When rock-salt cobalt(II) oxide is calculated with rVV10 (remark: in its own antiferromagnetic order), the magnetic moment is 0.0 μB per atom. Measurements on Nd3Ni13B2 (phase not stated) find a saturation moment per atom of 0.381 μB (4.2 K, at 9 T). When Nd$_3$Ni$_{13}$B$_2$ (P6/mmm) is calculated with PBE0 (remark: 4f moments left out), the magnetic moment is 0.0 μB per atom. In experiments on Ni2TiSn (Fm-3m), a = 6.095 Å (full-Heusler cubic, powder). We ran vdW-DF-cx on Ni$_2$TiSn (Fm$\bar{3}$m) and found that its a-axis lattice constant is 6.050 Å. Experiment gives Sb2O5 (C2/c) a = 12.65, b = 4.78, c = 5.42 Å (powder, X-ray diffraction, on the paper's own axes). We ran r2SCAN0 on antimony pentoxide (C2/c) and found that its a-axis lattice constant is 12.586 Å, its lattice parameter b is 4.751 Å, its lattice parameter c is 5.402 Å and its interaxial angle β is 103.82 °. We ran hybrid DFT (HSE06) on Sn$_2$Ta$_2$O$_7$ (Fd$\bar{3}$m) and found that its computed band gap is 2.4 eV. When vacancy-ordered double perovskite Cs2SnBr6 (Fm-3m) is calculated with DFT-PBE, the heat of formation is -1.3 eV per atom. In experiments on BiFeO3 (R3c), the ordered moment is 4.11 μB (rhombohedrally distorted perovskite, single crystal, for Fe). We ran rev-vdW-DF2 on alpha-bismuth ferrite and found that its Fe spin magnetic moment m$_s$ is 3.44 μB. In the lab, Fe2Mo3O8 (P63mc) shows a band gap of 1.0 eV (polar hexagonal A2Mo3O8 (kamiokite type), single crystal, optical transmittance). We ran LC-ωPBE on kamiokite (Fe$_2$Mo$_3$O$_8$) (using the r2SCAN+U-optimized structure) and found that its computed band gap is 7.7 eV. We ran HSE06+D3 on tetragonal CsO2 (I4/mmm) and found that its O spin magnetic moment m$_s$ is 0.30 μB. When K4Si23 (Pm-3n) is measured, a = 10.3 Å (single crystal). When type-I clathrate K$_4$Si$_{23}$ is calculated with RPBE, the a-axis lattice constant is 10.422 Å. Experimentally, Nb3Pb (Pm-3n) has a formation enthalpy of -41.6 kJ/mol, or -0.1078 eV/atom (high-temperature direct synthesis calorimetry). When A15 Nb$_3$Pb is calculated with OFR2, the heat of formation is 0.1 eV per atom. We ran hybrid DFT (HSE06) on T′-Nd2CuO4 (I4/mmm) (on the r2SCAN+rVV10 structure) (remark: on the structure from r²SCAN+rVV10, of the electrons alone, at long wavelengths) and found that its refractive index is 2.17 and its birefringence Δn is 0.265.